When orthorhombic CuSnPAs (I2<sub>1</sub>2<sub>1</sub>2<sub>1</sub>, no. 24) is calculated with DFT-HSE06, the calculated band gap is 0.0 eV.

When cubic HgSe<sub>2</sub> (Fm-3m, no. 225) is calculated with HSEsol, the calculated band gap is 0.0 eV.

When Ti2Pt2S3Se5 (Pm) is calculated with DFT (LDA), the calculated band gap is 0.0 eV.

We ran HISS on orthorhombic FeCo<sub>3</sub>Ag (Cmcm, no. 63) (same cell size and shape as FePd<sub>3</sub>Ag) and found that its calculated band gap is 0.0 eV.

We ran r²SCAN+rVV10 on tetragonal Ir<sub>5</sub>Ni<sub>3</sub> (I-4m2, no. 119) and found that its calculated band gap is 0.0 eV.

We ran DFT-HSE06 on tetragonal Ti<sub>4</sub>W<sub>5</sub> (I4/mmm, no. 139) (under uniaxial strain of +3.6% in the [100] direction, other dimensions fixed) and found that its calculated band gap is 0.0 eV.

When Ag2MnF6 (C2/m) is calculated with DFT-HSE06, the calculated band gap is 2.7 eV.

We ran DFT-HSE06 on zinc aluminate spinel (under uniaxial strain of -0.5% in the [110] direction) and found that its calculated band gap is 6.0 eV.

We ran DFT-PBEsol on tetragonal ordered Sn<sub>0.75</sub>Ge<sub>0.25</sub> (I-42d, no. 122) and found that its calculated band gap is 0.0 eV.

When monoclinic YCuGeS<sub>3</sub> (P2<sub>1</sub>/m, no. 11) is calculated with DD-PBE0+SOC, the calculated band gap is 1.9 eV.

When orthorhombic WMoRu<sub>5</sub>Ag (Amm2, no. 38) (biaxial ε<sub>∥</sub> = +1.6%, (001) plane) is calculated with WC, the calculated band gap is 0.0 eV.

We ran optB88-vdW on LaPdO4 (P-1) and found that its calculated band gap is 0.0 eV.

When TaGaF3 (Pm-3m) is calculated with DFT-r2SCAN (remark: doubtful: a missing or small moment may come from starting with too little spin, or none), the calculated band gap is 0.0 eV.

When C10H16N2O8Pd (P1) (at 0.5 GPa) is calculated with rev-vdW-DF2, the calculated band gap is 2.4 eV.

When trigonal HfMo<sub>3</sub>Cr<sub>2</sub>N<sub>6</sub> (P3m1, no. 156) is calculated with DFT-r2SCAN, the calculated band gap is 0.0 eV.

When orthorhombic ordered Sr<sub>0.25</sub>Ba<sub>0.75</sub>TiO<sub>3</sub> (Amm2, no. 38) is calculated with HSE12, the calculated band gap is 3.8 eV.

We ran DFT-r2SCAN on orthorhombic ordered Mg<sub>0.4</sub>Zn<sub>0.6</sub>S<sub>0.4</sub>Se<sub>0.6</sub> (Imm2, no. 44) and found that its calculated band gap is 2.5 eV.

We ran HSEsol on tetragonal ordered In<sub>0.75</sub>Ga<sub>0.25</sub>Sb (I-42m, no. 121) (under uniaxial strain of -1% in the [110] direction) and found that its calculated band gap is 0.2 eV.

When monoclinic C<sub>3</sub>Br<sub>5</sub>AuClN (P2<sub>1</sub>/m, no. 11) is calculated with r²SCAN+D4 (remark: doubtful: the cell's symmetry or starting geometry may have kept it from a lower structure), the calculated band gap is 2.9 eV.

Experimentally, unstrained GeSe2 (amorphous) has an optical gap of 2.24 eV (298 K, approximate). We ran DFT-HSE06 on GeSe2 (I-42d) (-1.5% biaxial strain in the (110) plane) and found that its calculated band gap is 2.6 eV.

Experiment gives La2MnNiO6 (P21/c) an optical gap of 1.42 eV (assuming direct allowed transitions, at an unstated temperature, from a Tauc plot of absorption, on a polycrystal). We ran DFT-r2SCAN on rhombohedral double perovskite La<sub>2</sub>MnNiO<sub>6</sub> and found that its calculated band gap is 1.6 eV.

We ran DFT-HSE06 on orthorhombic NiRuCu<sub>3</sub> (Imm2, no. 44) and found that its calculated band gap is 0.0 eV.

In the lab, GaSb0.25As0.75 (alloy, F-43m) shows a band gap of 1.08 eV (film, 300 K, photoemission). When hexagonal ordered GaSb<sub>0.25</sub>As<sub>0.75</sub> (P6<sub>3</sub>mc, no. 186) is calculated with DFT-HSE06, the calculated band gap is 0.9 eV.

Experimentally, Au2Al (phase not stated) has a band gap of 0 eV (metallic, no gap). We ran DFT-HSE06 on Au2Al (P63/mmc) and found that its calculated band gap is 0.0 eV.